Simulation summary

Ca3O4Zn [Pmn2_1], N dopant on an O site (N_O) (site 3 of 3), 1 out of 16 by HISS (remark: doubtful) => theoretical largest energy gap near the Fermi level 3.351 eV
Br6In2KSc [R3], neutral Br-site vacancy (V_Br) (site 1 of 2), calculated in a cell of 30 atoms by DSH (remark: doubtful: a hybrid seldom loses a moment, so this one has probably kept a false state from its start) => theoretical largest energy gap near the Fermi level 2.589 eV, theoretical electronic gap between occupied and empty levels 0.000 eV, total magnetic moment per cell 0.000 μB, max. atomic spin moment ms 0.000 μB
hexagonal GaInO3 [P6_3/mmc] by HSE06 => theoretical largest energy gap near the Fermi level 3.305 eV, theoretical electronic gap between occupied and empty levels 3.305 eV [observed: GaInO3 (β-Ga2O3 type, C2/m): band gap 3.3 eV (approximate)]
F7Na2NiV [Imma], neutral Ni-site vacancy (v_Ni), calculated in a cell of 44 atoms by HSE06 (remark: not the ground state; doubtful) => theoretical largest energy gap near the Fermi level 0.899 eV
GeSi6 [I4_1/amd] by PBEsol => theoretical largest energy gap near the Fermi level 0.373 eV, theoretical electronic gap between occupied and empty levels 0.373 eV
Ba2Se3 [Cmc2_1] by HSE06 => theoretical largest energy gap near the Fermi level 2.308 eV, theoretical electronic gap between occupied and empty levels 2.308 eV
Cl7Mo2O2Tl [P-1], neutral Tl on the Mo site (Tl_Mo) (5-fold site), calculated in a cell of 24 atoms by HSE06 (remark: doubtful) => theoretical largest energy gap near the Fermi level 1.029 eV
Cd5HgTe6 [R3] by PBE0 => theoretical largest energy gap near the Fermi level 1.839 eV, theoretical electronic gap between occupied and empty levels 1.839 eV
Ge2O8ScTa [I-4] by PBEsol0 => theoretical largest energy gap near the Fermi level 6.077 eV, theoretical electronic gap between occupied and empty levels 6.077 eV
Ruddlesden–Popper Sr3Ti2O7 [I4/mmm], Rb substituting for Sr (12-fold site), 1 in 6 by r²SCAN => theoretical largest energy gap near the Fermi level 2.204 eV, theoretical electronic gap between occupied and empty levels 0.000 eV [observed: undoped Sr3Ti2O7 (I4/mmm): band gap 3.44 eV (powder, 295 K, diffuse reflectance)]
Cu2O4SnZn [C2/m] by HSE06 => theoretical largest energy gap near the Fermi level 1.805 eV, theoretical electronic gap between occupied and empty levels 1.805 eV
BaO4SiSr [P2_1/m], neutral Sr-site vacancy (V_Sr), calculated in a cell of 28 atoms by PBEsol => theoretical largest energy gap near the Fermi level 4.713 eV, theoretical electronic gap between occupied and empty levels 0.000 eV
Cd3Hg2MgTe6 [P1], P dopant on a Te site (P_Te) (site 1 of 6), 1 out of 12 by PBEsol => theoretical largest energy gap near the Fermi level 0.268 eV, theoretical electronic gap between occupied and empty levels 0.000 eV
Al4O7Zn [C2/c] by HSE06 => theoretical largest energy gap near the Fermi level 5.837 eV, theoretical electronic gap between occupied and empty levels 5.837 eV
Na2In2SiS6 [Cc], Sb substituting for S (site 1 of 6), 1 in 24 by HSE06 => theoretical largest energy gap near the Fermi level 1.871 eV, theoretical electronic gap between occupied and empty levels 1.871 eV, total magnetic moment per cell 1 μB, max. atomic spin moment ms 0.433 μB [observed: undoped Na2In2SiS6 (monoclinic, Cc): band gap 3.27 eV]
Li4O5Se [C2/c], S dopant on a Se site (S_Se), 1 out of 4 by GW (G0W0 from r²SCAN) => theoretical largest energy gap near the Fermi level 6.003 eV, theoretical electronic gap between occupied and empty levels 6.003 eV
S6SeZn7 [R3m], neutral S-site vacancy (V_S) (site 4 of 6), calculated in a cell of 42 atoms by HISS => theoretical largest energy gap near the Fermi level 2.949 eV, theoretical electronic gap between occupied and empty levels 2.949 eV
AgCl6Fr2Sb [Fm-3m], neutral Fr-site vacancy (V_Fr), calculated in a cell of 30 atoms by HSE06 => theoretical largest energy gap near the Fermi level 2.194 eV, theoretical electronic gap between occupied and empty levels 0.000 eV
O9Sc2Y4 [C2/m] by HSE06 => theoretical largest energy gap near the Fermi level 5.594 eV, theoretical electronic gap between occupied and empty levels 5.594 eV
scheelite-type yttrium vanadate, Cd dopant on an Y site (Cd_Y), 1 out of 4 by r²SCAN+D3(BJ)-ATM => theoretical largest energy gap near the Fermi level 2.890 eV, theoretical electronic gap between occupied and empty levels 0.000 eV [observed: undoped YVO4 (I41/amd): band gap 3.5 eV]
copper tetraborate (CuB4O7) [Cmcm] by HSE06 (remark: doubtful) => theoretical largest energy gap near the Fermi level 4.122 eV
Pb2Bi2S3Po2 [P-3m1], Sb substituting for Po, 1 in 8 by rVV10 => theoretical largest energy gap near the Fermi level 0.318 eV, theoretical electronic gap between occupied and empty levels 0.000 eV
Ge2MnO7Sr2 melilite, N dopant on an O site (N_O) (site 2 of 3), 1 out of 28 by r²SCAN => theoretical largest energy gap near the Fermi level 1.575 eV, theoretical electronic gap between occupied and empty levels 0.000 eV [observed: undoped Ge2MnO7Sr2 (P-421m): band gap 3.5 eV (powder, diffuse reflectance)]
FeGeRuTi [F-43m], Tl dopant on a Ge site (Tl_Ge), 1 out of 8 by HSE06 => theoretical largest energy gap near the Fermi level 1.136 eV, theoretical electronic gap between occupied and empty levels 0.000 eV